| crystal | symmetry | system | method | remark | theoretical smallest direct gap [eV] | experimental value |
|---|---|---|---|---|---|---|
| HfZrTiSe6 | - | sheet | GGA-PBEsol | doubtful: the gap is so narrow that the bands may be crossed or inverted | 0.550 | - |
| MoO$_{4}$W | P$\bar{6}$m2, no. 187 | [1$\bar{1}$00] axis strained uniaxially by -1% | GW (G₀W₀@PBEsol) | - | 2.039 | - |
| GeRu$_{4}$Si$_{3}$ | R3, no. 146 | - | GW (G₀W₀@PBE) | doubtful: the step to a band edge, which was taken from another method's bands, may not hold here | 0.364 | - |
| HfS$_{2}$Se$_{2}$Zr | Cm, no. 8 | uniaxial [001] strain of +2.25%, laterally clamped | HSE06 | - | 1.227 | - |
| Ge$_{2}$N$_{8}$Si$_{3}$Sn | Pm, no. 6 | (001) biaxial strain, ε = +2.4% | PBE0@PBE | - | 4.553 | - |
| WO3 | P-421m | - | HSE06@PBE | - | 2.714 | WO3 (P21/c): smallest direct gap = 3.5 eV (direct optical gap, photoelectrochemical) |
| Al$_{3}$AsSb$_{2}$ | P3m1, no. 156 | - | GW (G₀W₀@PBE) | - | 0.802 | - |
| Al$_{2}$LaO$_{6}$Y | P4/mmm, no. 123 | - | r²SCAN | - | 3.774 | - |
| bixbyite O$_{3}$Y$_{2}$ | - | (001) biaxial strain, ε = -0.5% | GGA-PBE | - | 4.176 | unstrained O3Y2 (Ia-3): band gap = 5.5 eV |
| Cu4InGa3O8 | P-3m1 | +1% biaxial strain in the (10-10) plane | GGA-PBEsol | - | 1.024 | - |
| LaO$_{4}$Ta | P$\bar{4}$m2, no. 115 | - | RPBE | - | 2.756 | - |
| hexagonal La2O3 | P-3m1 | -1% biaxial strain in the (0001) plane | LDA (VWN) | - | 3.803 | La2O3 (C-form, Ia-3): optical gap = 5.6 eV (film, onset of strong absorption, UV absorption edge) |
| K$_{2}$O | Fm$\bar{3}$m, no. 225 | - | PBEsol0 | - | 4.835 | - |
| Be$_{2}$F$_{6}$Zn | C222, no. 21 | (001) biaxial strain, ε = +2.4% | GGA-PBEsol | - | 6.037 | - |
| Bi$_{2}$SnTe$_{4}$ | - | nanosheet, lattice fixed to that of GeBi$_{2}$Te$_{4}$ | HSE06@PBE | - | 1.165 | - |
| Ga$_{4}$InN$_{5}$ | I$\bar{4}$m2, no. 119 | - | PBE+D3 | - | 0.872 | Ga4InN5 (alloy, P63mc): band gap = 2.66 eV (film, 45 nm, band-edge photoluminescence peak) |
| In$_{2}$O$_{3}$ | P3$_{1}$21, no. 152 | - | GGA-PBEsol | - | 0.407 | In2O3 (cubic bixbyite, Ia-3): optical gap = 3.75 eV |
| PtS$_{4}$Zr | P2/m, no. 10 | (100) biaxial strain, ε = +0.8% | HSE06 | - | 1.722 | - |
| Al$_{2}$HfO$_{6}$Sr | I$\bar{4}$2m, no. 121 | lattice fixed to that of BaAl$_{2}$HfO$_{6}$ | HSE06@PBE | - | 5.049 | - |
| tetragonal BiClO | P4/nmm, no. 129 | [001] axis strained uniaxially by -2% | HSE06@PBE | - | 3.963 | unstrained BiClO (P4/nmm): smallest direct gap = 3.5 eV (298 K, optical absorption) |
| TlGaSeTe | Fmmm | +2% uniaxial strain along [100], other dimensions held | GGA-PBE | - | 0.505 | - |
| AgInSeTe | I2$_{1}$2$_{1}$2$_{1}$, no. 24 | (001) biaxial strain, ε = -0.8% | GGA-PBE | doubtful: the gap is so narrow that the bands may be crossed or inverted | 0.081 | - |
| AgO$_{6}$Ti$_{2}$Y | Pmn2$_{1}$, no. 31 | - | HSE06 | - | 2.984 | - |
| tetragonal perovskite BaO$_{3}$Ti | - | - | r²SCAN | - | 2.660 | smallest direct gap = 3.13 eV (tetragonal, single crystal, 298 K, from k^2 extrapolation, optical absorption edge) |
| FeB2 | Pnma | - | GW (G₀W₀@PBE) | - | 0.758 | - |
| MgO$_{2}$Zn | P3m1, no. 156 | (11$\bar{2}$0) biaxial strain, ε = -0.75% | PBEsol+D3 | - | 1.848 | MgO2Zn (alloy, P63mc): band gap = 4.5 eV (film) |
| Cd$_{8}$S$_{3}$Se$_{5}$ | P2/m, no. 10 | - | HSEsol | - | 0.444 | - |
| HfS$_{4}$Zr | I$\bar{4}$m2, no. 119 | - | PBE0@PBE | - | 2.284 | - |
| CdO$_{2}$Sn | P2$_{1}$/m, no. 11 | - | PBE0@PBE | - | 2.345 | - |
| SiGe | I-4m2 | +3% uniaxial strain along [110], other dimensions held | HSE06@PBE | - | 1.004 | - |
| CdO$_{8}$W$_{2}$Zn | P2, no. 3 | uniaxial [001] strain of +1.6%, laterally clamped | GGA-PBEsol | - | 2.875 | - |
| InO$_{3}$Sc | R3c, no. 161 | (0001) biaxial strain, ε = -1.5% | PBE0 | - | 5.026 | - |